Calculated properties

* tiemannite (HgSe), under biaxial strain of +2.4% in the (111) plane: Stillinger-Weber (force field) volume 28.9 Å³ per atom; vs expt.: unstrained HgSe (F-43m): volume = 27.98 Å³/atom (diffraction)
* magnesium mercury selenide (MgHgSe2) in P3m1, #156, [1-100] axis strained uniaxially by -2.25%: PBEsol calculated smallest direct gap 0.202 eV
* hafnium zirconium selenide (Hf3ZrSe8) in Immm, #71: MACE-MPA-0 (machine-learned potential) (remark: without LO-TO splitting) highest zone-center phonon 209 cm⁻¹
* gallium aluminum arsenide (GaAlAs2) in P3m1, #156, (0001) plane strained biaxially by +1.5%, remaining dimensions unchanged: HSE06@PBE calculated band gap 1.32 eV
* cadmium iodide (CdI2), two-dimensional crystal: PBE0@PBE calculated smallest direct gap 4.312 eV
* silver aluminum antimonide (Ag6AlSb) in Pmm2, #25: PET-OMAD-S (machine-learned potential) bulk modulus 97 GPa
* copper cadmium zinc oxide (CuCd3Zn4O8) in Cm, #8: MACE-MPA-0 (machine-learned potential) (remark: without LO-TO splitting) highest zone-center phonon 507 cm⁻¹
* Bi2SbS3 in P-3m1, #164, pressure: 1 GPa: LDA (remark: doubtful) density of states at the Fermi level 0.510 states/eV per atom